Crystal	Space group	System	Method	Result	expt.
MnP-type nickel monosilicide	Pnma	-	MACE-MPA-0 (machine-learned potential)	mean atomic volume 12.1 A^3/atom	volume 12.09 Å³/atom (diffraction)
WMo3Te8	P-6m2	I substituting for Te (site 4 of 4), 1 in 24	rev-vdW-DF2	length of lattice vector a 3.530 Å; lattice parameter c 28.16 Å; avg. dopant–NN distance (3 neighbors) 2.818 Å; volume change per atom -0.240 %	-
InAl$_{3}$NAs$_{3}$	Cm	neutral indium on the arsenic site (In$_{As}$) (site 1 of 2), 32-atom supercell	HSE06 hybrid DFT	calculated maximum bandgap in the neighbourhood of the Fermi energy 0.550 eV; calculated energy of the lowest unoccupied state relative to the highest occupied state 0.550 eV; net spin magnetisation per cell 0.006 Bohr magnetons; maximum site-projected spin moment 0.000 Bohr magnetons	-
NiPt	-	(110) film, about 12 Å thick ({100} on the underlying cubic axes)	DFT (PBE)	net spin moment 0.57 μB per atom	-
W$_{3}$MoSSe$_{7}$	P3m1	-	PBE+D3(BJ)	length of lattice vector a 3.263 Å; lattice parameter c 25.39 Å	-
copper indium telluride (CuInTe$_{2}$)	I$\bar{4}$2d	zinc at the indium position (Zn$_{In}$), 1/8 substitution	DFT (PBE)	energy of substitution 0.03 eV	-
Sc$_{2}$AlInN$_{4}$	Cm	-	B3LYP	calculated band gap E$_{g}$ 2.91 eV	-
GaAlN2	P3m1	neutral Al vacancy, 36-atom cell	PBE+D3(BJ)	calculated maximum bandgap in the neighbourhood of the Fermi energy 1.991 eV; calculated energy of the lowest unoccupied state relative to the highest occupied state 0.253 eV	-